Calculated properties

tetragonal Ga₈PdMg₂ [P4/mmm], neutral Pd-on-Mg antisite, 33-atom supercell, elemental reference states / HSE06 hybrid DFT (remark: doubtful: it includes the strain energy of another functional's geometry) / E_form: -0.7 eV
monoclinic NaSrBO₃ (sodium strontium orthoborate) [P2₁/c], neutral B monovacancy, cell size N_atoms = 48 / DFT (PBEsol) / net spin magnetic moment per cell: 3 Bohr magnetons / largest single-site spin moment (m_max): 0.917 Bohr magnetons
trigonal ZrCl (zirconium monochloride) [P3̄m1] / rVV10 / atomic volume: 23 Å^3/atom [measured: ZrCl (R-3m): volume 22.37 Å³/atom (diffraction)]
monoclinic La₈P₄S₃ [C2/m], neutral S monovacancy (site 1 of 2), cell size N_atoms = 30 / DFT (PBEsol) / density of electronic states g(E) within roughly 0.4 eV on either side of the Fermi level: 0.682 states/eV per atom
tetragonal AuTi₂ (001) [I4/mmm], 11.1 Å thick film / HSE06 hybrid DFT / density of electronic states g(E) within roughly 0.2 eV on either side of the Fermi level: 1.143 states/eV per atom
La3SeO3 [R-3], neutral Se vacancy, 28-atom cell / r2SCAN+D4 / net spin magnetic moment per cell: 0.000 Bohr magnetons / largest single-site spin moment (m_max): 0.029 Bohr magnetons
rhombohedral RuTi₄ (112̄0) [R3̄m], 8.8 Å thick film / r2SCAN meta-GGA / mean nearest-neighbour (NN) spacing: 2.541 angstrom / distance between the top and bottom atomic planes of the slab: 6.868 angstrom / closest atom–atom distance: 2.520 angstrom
cubic InNiPdY (110) [F4̄3m], 4.6 Å thick film / r2SCAN meta-GGA / E_surf: 1.0 J/m^2